With PBE+D3(BJ), we obtain for GeBi2I2 [R-3m] (-2.4% biaxial strain in the (0001) plane) a V/N of 32.5 Å3/atom.
Calculations on MgSn2O3 [P3m1] with CHGNet 0.3.0 (machine-learned potential) yield a V/N of 17.5 Å3/atom.
With GFN1-xTB (tight binding), we obtain for Ge3Si [P3m1] a V/N of 23.6 Å3/atom.
Calculations on In8PAs7 [I-42m] (at 0.5 GPa) with PBEsol yield a V/N of 27.6 Å3/atom.
With PBE, we obtain for BaSrZr2O6 [Imm2] (+1.2% uniaxial strain along [001]) a V/N of 14.7 Å3/atom.
Calculations on ZrWAg2S4 [P3m1] (at 1 GPa) with vdW-DF yield a V/N of 20.0 Å3/atom.
Calculations on KI3 [I4/mmm] with LDA (remark: doubtful: it relaxed to a cell whose proportions differ from the given one's by over 8%) yield a V/N of 37.5 Å3/atom.
With PBE, we obtain for Y2ScInN4 [R3m] (-4.5% biaxial strain in the (0001) plane) a V/N of 12.6 Å3/atom.
Experimentally, WO3 (P4/ncc) has a volume of 13.74 Å³/atom (diffraction). Calculations on tetragonal WO3 [P4/ncc] with PBEsol yield a V/N of 13.6 Å3/atom.
With MACE-MPA-0 (machine-learned potential), we obtain for SnGeS4 [I-4] (+2.4% uniaxial strain along [100]) a V/N of 27.7 Å3/atom.
Calculations on niobium tin carbide MAX phase with PET-OMat-S (machine-learned potential) yield a V/N of 16.1 Å3/atom.
Calculations on Ti3WIrCu5 [Amm2] (at 8 GPa) with PBEsol yield a V/N of 12.9 Å3/atom.
Calculations on CaPbS2 [R-3m] with rSCAN yield a V/N of 24.8 Å3/atom.
Calculations on PtSeTe [P3m1] with PBE+D3(BJ) yield a V/N of 21.7 Å3/atom.
With PET-OMAD-S (machine-learned potential), we obtain for PtCu5Al2 [R-3m] (at 2 GPa) a V/N of 12.3 Å3/atom.
Calculations on Sr3ZrHf2O9 [P4/mmm] (-2.25% biaxial strain in the (110) plane) with PBEsol yield a V/N of 13.5 Å3/atom.